Computed values

[HSE06 hybrid DFT] Sn2La4Ca2AsN (I4/mmm, No. 139) (remark: without LO-TO splitting): highest Γ-point phonon frequency = 364 cm⁻¹
[PET-OMAD-S (machine-learned potential)] BaCaIrGa (R3m) (remark: without LO-TO splitting): highest Γ-point phonon frequency = 222 cm⁻¹
[r2SCAN+rVV10] CrF6 (R-3) (remark: without LO-TO splitting): highest Γ-point phonon frequency = 724 cm⁻¹
[PET-OMat-S (machine-learned potential)] Pb2Ag4S2Te3Se (P1, No. 1) (remark: without LO-TO splitting): highest Γ-point phonon frequency = 217 cm⁻¹
[MACE-MPA-0 (machine-learned potential)] Cu2SrO3 (Pmmn, No. 59) (remark: without LO-TO splitting): highest Γ-point phonon frequency = 563 cm⁻¹
[SevenNet-0 (machine-learned potential)] CuY2Ca (P4/mmm, No. 123) (remark: without LO-TO splitting): highest Γ-point phonon frequency = 136 cm⁻¹
[DFT (PBEsol)] Ru3Zr2Hf (P4/mmm, No. 123), -3% uniaxial strain along [001] (remark: without LO-TO splitting): highest Γ-point phonon frequency = 273 cm⁻¹
[HSEsol] Cu2ScY (P4/mmm, No. 123) (remark: without LO-TO splitting): highest Γ-point phonon frequency = 215 cm⁻¹
[r2SCAN meta-GGA] α-CaF2, +1.12% shear strain between [001] and [110] (remark: without LO-TO splitting): highest Γ-point phonon frequency = 329 cm⁻¹; vs expt.: unstrained CaF2 (fluorite, Fm-3m): highest zone-centre phonon = 320 cm⁻¹ (Raman spectroscopy)
[r2SCAN+D4] Zn3MgTe4 (P-43m, No. 215) (remark: without LO-TO splitting): highest Γ-point phonon frequency = 272 cm⁻¹
[r2SCAN+rVV10] Re2Se3Te (P-6m2) (remark: without LO-TO splitting): highest Γ-point phonon frequency = 266 cm⁻¹
[DFT (PBEsol)] In6AgPt (P-6m2, No. 187) (remark: without LO-TO splitting): highest Γ-point phonon frequency = 151 cm⁻¹